First-principles data

crystal; space group; functional; volume per atom [Å^3/atom]; lab value
CaCd2Sb2; C2/m; r²SCAN; 28.9; CaCd2Sb2 (P-3m1): volume = 28.44 Å³/atom (diffraction)
Sb2 Se3; Pnma, no. 62; PET-MAD-S 1.6+D3(BJ) (machine-learned potential); 27.9; volume = 27.09 Å³/atom (diffraction)
C1 Cs1 N1; Amm2, no. 38; MACE-MPA-0 (machine-learned potential); 26.8; -
Co4 Mn2 Mo1 P4 W1; Pm, no. 6; GGA-PBEsol; 11.4; -
Al1 As2 In5 Sb4; Pm, no. 6; GGA-PBE; 33.0; -
Hf1 O4 W1; Pmmm, no. 47; r²SCAN; 11.9; -
In1 O4 Ta1; Cmcm, no. 63; GGA-PBE; 15.5; In1 O4 Ta1 (P2/c): volume = 11.98 Å³/atom (diffraction)
P1 V1 Zr1; Pnma, no. 62; GGA-PBEsol; 14.9; volume = 15.39 Å³/atom (diffraction)